First-principles data

- Ti2V2GeSi [P4mm]: PBE density of states N(E) averaged over approximately E_F ± 0.2 eV 0.585 states/eV per atom
- Pb3HfF10 [Pmmm]: LDA calculated bandgap 3.00 eV
- tausonite (strontium titanate), ε_biax = -3.6% in the (110) plane, all other strains zero: PBE lowest zone-center optical phonon frequency (negative if imaginary) -53.49 1/cm, relative permittivity ε_r (electronic contribution, averaged over directions) 6.236 [measured: unstrained SrTiO3 (perovskite, Pm-3m): electronic permittivity 5.2]
- Li3VTe3S [R3m]: SevenNet-l3i5 (machine-learned potential) (remark: without LO-TO splitting) highest Γ-point phonon frequency 471 1/cm
- PbAlS2F [P4/mmm], +2.25% [001]/[100] shear strain: HSE06@PBE calculated bandgap 1.00 eV
- Hg4GeS6 [Cc], +1.5% isotropic strain within the (001) plane: PET-OMAD-S+D3(BJ) (machine-learned potential) atomic volume 22.7 A^3/atom
- MnCoGa2 [P4/mmm]: PBEsol formation energy per atom -0.24 eV per atom
- Sr3Co11B4 [P6/mmm]: PBE max. atomic spin moment m_s 1.830 μB
- CdSnO2 [P4mm], in the MgSnO2 lattice: HSE06@PBE calculated bandgap 1.17 eV
- InAlO3 [R3c]: PBE crystallographic density D_x 5.981 g/cm3, average nearest-neighbor distance 1.950 Å, lattice parameter along the a axis 5.197 Å, cell length c 13.52 Å, Al-site bond length averaged over the 6 nearest neighbours 1.960 Å
- MnNi2Zn [Pmmm], +4.5% [010]/[100] shear strain: WC net magnetization 1.08 Bohr magnetons per atom
- In3GaP4 [Amm2], -0.75% isotropic strain within the (001) plane: LDA directional harmonic mean hole mass ⟨1/m_h*⟩⁻¹ 0.125 mₑ, elastic strain energy 0.951 meV per atom, avg. in-plane stress (+ = tension) -0.797 GPa
- MoWO6 [Amm2], +1.6% isotropic strain within the (001) plane: HSE06@PBE calculated direct gap E_g,dir 2.884 eV
- CdP2SnS6, sheet: optB88-vdW IP 6.09 eV
- LaGa2 [P6/mmm], +0.5% isotropic strain within the (0001) plane: revPBE+D3(BJ) density of states N(E) averaged over approximately E_F ± 0.2 eV 0.495 states/eV per atom, average v_F 5.180 10⁵ m/s, elastic strain energy 0.645 meV per atom, avg. in-plane stress (+ = tension) 0.876 GPa
- 3C-silicon carbide [F-43m], [001] axis strained by +2.4%, remaining dimensions unchanged: GW (G₀W₀@PBE) calculated bandgap 2.03 eV [measured: unstrained SiC (β (cubic, 3C), F-43m): band gap 2.3 eV]
- HfZrN2 [P-6m2], [0001] axis strained by -3%, remaining dimensions unchanged: PBEsol density of states N(E) averaged over approximately E_F ± 0.4 eV 0.225 states/eV per atom, elastic strain energy 19.52 meV per atom, uniaxial stress (tension positive) -18.37 GPa
- PbSi5N8 [F-43m]: PBEsol crystallographic density D_x 5.840 g/cm3, average nearest-neighbor distance 1.866 Å, lattice parameter along the a axis 8.056 Å, Pb-site bond length averaged over the 4 nearest neighbours 2.023 Å
- ReMoS4 [P-3m1], in the TaMoS4 lattice: PBEsol density of states N(E) averaged over approximately E_F ± 0.4 eV 0.473 states/eV per atom
- PdAuSn2 [P-3m1], uniaxially strained by -0.75% along [0001]: rSCAN density of states N(E) averaged over approximately E_F ± 0.2 eV 0.359 states/eV per atom, average v_F 9.542 10⁵ m/s
- ScBi2FeO6 [R3]: PBEsol (remark: not the ground state) atomic volume 12.9 A^3/atom
- manganese disulfide [Fd-3m], FM ordering: r2SCAN+rVV10 (remark: doubtful: it includes the strain energy of another functional's geometry) formation energy per atom -0.84 eV per atom [measured: MnS2 (Pa-3): formation enthalpy -225.71 kJ/mol (298 K)]
- Pb4Nb2O9 [P-3m1], pressure: 8 GPa: PBE electron effective mass m* 0.64 mₑ
- NZP-type CaTi4P6O24, uniaxially strained by +0.75% along [0001]: PBEsol ⟨ε_⊥⟩ -0.376 %
- IrNiSi2 [Pmm2]: WC calculated bandgap 0.00 eV
- SnSi2C3 [I-4m2], +2.4% biaxial strain in the (001) plane, other dimensions held: SCAN electron effective mass m* 0.30 mₑ
- CoAg [P-6m2]: PBE formation energy per atom 0.44 eV per atom
- Zn5Sn [R32]: PET-OMAD-S (machine-learned potential) (remark: without LO-TO splitting) highest Γ-point phonon frequency 191 1/cm
- Al2TeSe [R3m]: PBE+D3(BJ) (remark: doubtful) relative permittivity ε_r (electronic contribution, averaged over directions) 7.742, n_avg (long-wavelength limit, mean over directions) 2.783
- ε-NbN [P63/mmc], started as P63/mmc: LDA atomic volume 10.7 A^3/atom [measured: NbN (Fm-3m): volume 10.57 Å³/atom (diffraction)]
- InGa3TeSe3 [P3m1]: PET-OMat-S+D3(BJ) (machine-learned potential) lowest zone-center optical phonon frequency (negative if imaginary) 17.35 1/cm
- cubic perovskite barium ruthenate [Pm-3m], uniaxially strained by -1% along [111]: PBE (remark: doubtful) density of states N(E) averaged over approximately E_F ± 0.2 eV 0.551 states/eV per atom, max. atomic spin moment m_s 1.047 μB